Computed values

Crystal & Space group & lab value & Functional & Calculated band gap E_g [eV] \\
\hline
tetragonal silver aluminum telluride & P-4m2 & AgAlTe2 (chalcopyrite, I-42d): band gap = 2.27 eV (direct) & HSE06 & 1.5 \\
SrC4O4 & I4/mcm & - & DD-r2SCANH with spin-orbit coupling & 5.5 \\
orthorhombic SnFeSe2 & Pmmn & - & HSE06 & 0.4 \\
LiCuSb2S4 & P21/m & - & DD-r2SCANH with spin-orbit coupling & 1.7 \\
hexagonal Ba2NO6H3 & P-62m & - & G0W0 with spin-orbit coupling & 6.5 \\
CsCl-type thallium bromide & - & band gap = 2.68 eV (cubic, 298 K) & HSE06 & 2.5 \\
Li3Si2 & R-3m & - & r2SCAN+rVV10 & 0.0 \\
LaGe3 & R-3m & - & r2SCAN & 0.0 \\
B2 rubidium chloride & - & RbCl (rock salt, Fm-3m): band gap = 8.5 eV (mostly low-temperature values) & HSE06 & 6.3 \\
trigonal Rb6OSe2 & P-3 & - & HSE06+D3 & 2.8 \\
SbPO4 & P21/m & - & HSE06 & 5.2 \\
Ba2BiTaO6 & R-3 & Ba2BiTaO6 (R-3): band gap = 3.2 eV (film, 40 nm, optical absorption) & an optimally tuned hybrid with spin-orbit coupling & 3.4 \\